DFT results

rhombohedral aluminium fluoride, at the lattice parameters of GaF3 | optB88-vdW | elastic tensor component C33: 155.5 GPa | elastic tensor component C44: 63.87 GPa | VRH Poisson's ratio: -0.154 | polycrystalline longitudinal elastic wave velocity vl: 5.491 km/s | vt (polycrystal): 4.134 km/s | elastic-constant Debye temperature TD: 588.4 K
ordered ScGa0.5Al0.5O3 (space group R3, no. 146) | DFT (PBE) | elastic tensor component C33: 246.0 GPa | elastic tensor component C44: 76.86 GPa | VRH Poisson's ratio: 0.296 | polycrystalline longitudinal elastic wave velocity vl: 7.989 km/s | vt (polycrystal): 4.300 km/s | elastic-constant Debye temperature TD: 652.4 K
AlGaO3 (space group R3m, no. 160) | DFT (PBEsol) | elastic tensor component C33: 376.8 GPa | elastic tensor component C44: 113.8 GPa | VRH Poisson's ratio: 0.295 | polycrystalline longitudinal elastic wave velocity vl: 8.374 km/s | vt (polycrystal): 4.514 km/s | elastic-constant Debye temperature TD: 706.2 K
Ba3BPO3 (space group P63/mmc, no. 194) | DFT (PBEsol) | elastic tensor component C33: 59.33 GPa | elastic tensor component C44: 24.15 GPa | VRH Poisson's ratio: 0.248 | polycrystalline longitudinal elastic wave velocity vl: 4.304 km/s | vt (polycrystal): 2.492 km/s | elastic-constant Debye temperature TD: 295.6 K
ordered MgS0.5Se0.5 (space group P-4m2, no. 115) | DFT (PBE) | elastic tensor component C33: 62.85 GPa | elastic tensor component C44: 26.02 GPa | VRH Poisson's ratio: 0.342 | polycrystalline longitudinal elastic wave velocity vl: 5.275 km/s | vt (polycrystal): 2.588 km/s | elastic-constant Debye temperature TD: 296.3 K
Ni2SSe (space group P-6m2) | DFT (PBEsol) | elastic tensor component C33: 211.9 GPa | elastic tensor component C44: 3.64 GPa
ZnCd2Se3 (space group P3m1, no. 156) | DFT (PBE) | elastic tensor component C33: 86.77 GPa | elastic tensor component C44: 15.53 GPa | VRH Poisson's ratio: 0.336 | polycrystalline longitudinal elastic wave velocity vl: 3.682 km/s | vt (polycrystal): 1.830 km/s | elastic-constant Debye temperature TD: 202.6 K
α-GeTe (space group R3m) | DFT (PBE) | elastic tensor component C33: 37.08 GPa | elastic tensor component C44: 26.39 GPa | VRH Poisson's ratio: 0.203 | polycrystalline longitudinal elastic wave velocity vl: 3.321 km/s | vt (polycrystal): 2.029 km/s | elastic-constant Debye temperature TD: 220.0 K [measured: Poisson's ratio 0.25 (rhombohedral, ceramic, 300 K, derived from ultrasonic sound velocities), longitudinal speed of sound 3.384 km/s (rhombohedral, ceramic, 300 K, ultrasonic flaw detector), transverse speed of sound 1.959 km/s (rhombohedral, ceramic, 300 K, ultrasonic flaw detector), Debye temperature 166 K (calorimetric, from liquid-helium-range heat capacity)]
LaPdSb2 (space group P4/nmm) | DFT (PBEsol) | elastic tensor component C33: 96.64 GPa | elastic tensor component C44: 32.05 GPa | VRH Poisson's ratio: 0.306 | polycrystalline longitudinal elastic wave velocity vl: 3.726 km/s | vt (polycrystal): 1.972 km/s | elastic-constant Debye temperature TD: 224.9 K
SnSi13 (space group R3, no. 146), at the lattice parameters of GeSi13 | DFT (PBEsol) | elastic tensor component C33: 195.2 GPa | elastic tensor component C44: 52.37 GPa | VRH Poisson's ratio: 0.259 | polycrystalline longitudinal elastic wave velocity vl: 7.923 km/s | vt (polycrystal): 4.518 km/s | elastic-constant Debye temperature TD: 548.8 K
1T-HfSe2 (space group P-3m1) | rev-vdW-DF2 | elastic tensor component C33: 38.77 GPa | elastic tensor component C44: 11.27 GPa | VRH Poisson's ratio: 0.218
moncheite (platinum ditelluride) | PBE+D3(BJ) | elastic tensor component C33: 79.25 GPa | elastic tensor component C44: 47.51 GPa